LaCo8P5 (Pmmn): calculated and measured properties

### Volume
| source | value | notes |
|---|---|---|
| r²SCAN | 12.25 Å³/atom | calculated |
| lab | 12.60 Å³/atom | diffraction |